DFT results

rhombohedral Sr6ScGaB6O18(11-20) surface (space group R-3) was studied in r²SCAN, where its ionization energy equals 3.87 eV.
Within r²SCAN, tetragonal Ga4SiSe4(110) surface (space group I-4) is found to have an ionization energy of 5.84 eV.
cubic beryllium monoxide(110) surface (space group F-43m) was studied in r²SCAN, where its ionization energy equals 7.55 eV.
orthorhombic strontium metaborate(001) surface (space group Pbcn) was studied in r²SCAN, where its ionization energy equals 6.18 eV.
monoclinic Cu2Y4O7(110) surface (space group C2/m) was studied in r2SCAN+U, where its ionization energy equals 5.44 eV.
antiferrodistortive strontium titanium trioxide(010) surface was studied in r2SCAN+rVV10, where its ionization energy equals 6.57 eV. As measured, SrTiO3 (cubic perovskite, Pm-3m) has an ionisation energy of 7.5 eV ((001) face, photoelectron spectroscopy).
Within r2SCAN+rVV10, the (001) surface of Cs2Te2S (space group P21) is found to have an ionization energy of 4.19 eV.
Within r²SCAN, the (100) surface of NdN (space group Fm-3m) (remark: 4f levels left out) is found to have an ionization energy of 3.12 eV.